monoclinic Fe3Ni (space group P2/m, no. 10), +2% uniaxial strain along [100]
functional: WC
net spin moment: 2.03 μB per atom

orthorhombic Co6Al5Si (space group Cmmm, no. 65)
functional: r2SCAN
net spin moment: 0.18 μB per atom

rhombohedral Y2CoCrO6 (space group R-3, no. 148)
functional: WC
net spin moment: 0.30 μB per atom

orthorhombic FePd3B4 (space group Pmm2, no. 25)
functional: r2SCAN
net spin moment: 0.22 μB per atom

Ti2FeIr2PdTl2 (space group P-4m2), on the lattice of Ti2FeIr2PdAl2
functional: PBEsol+SOC
net spin moment: 0.08 μB per atom

tetragonal CrPd4Au3 (space group I4/mmm, no. 139), spins alternating (110) planes
functional: PBEsol
net spin moment: 0.00 μB per atom

tetragonal MnH2 (space group I4/mmm, no. 139)
functional: PBEsol+SOC
remark: not the ground state
net spin moment: 0.00 μB per atom

TaVSSe3 (space group P3m1)
functional: r²SCAN+SOC
net spin moment: 0.20 μB per atom

PuRu2Si2 (space group Fmmm)
functional: optB86b-vdW
remark: not the ground state
net spin moment: 0.00 μB per atom

tetragonal FeIr4In3 (space group P4/mmm, no. 123), +2.4% biaxial strain in the (001) plane
functional: PBEsol+SOC
net spin moment: 0.53 μB per atom

tetragonal GdSCl (space group P4/nmm, no. 129)
functional: HSE06
net spin moment: 2.33 μB per atom

NpAsS (space group P4/nmm), +1.5% biaxial strain in the (001) plane, other dimensions held
functional: HSE06
remark: doubtful: the k-mesh, or the interpolation on it, may be too coarse
net spin moment: 1.25 μB per atom

orthorhombic Co6Fe3Al2In (space group Immm, no. 71), -0.75% uniaxial strain along [100]
functional: r2SCAN
net spin moment: 1.29 μB per atom

tetragonal Ce3ZnN (space group P4/mmm, no. 123), on the lattice of La3ZnN
functional: PBEsol
net spin moment: 0.17 μB per atom

gamma′-Ni3Al (space group Pm-3m, no. 221)
functional: OFR2
net spin moment: 0.20 μB per atom
experimental value: net moment 0.0563 μB/atom (at a low temperature)

cubic TaNi7 (space group Fm-3m, no. 225)
functional: PBEsol+SOC
remark: doubtful
net spin moment: 0.07 μB per atom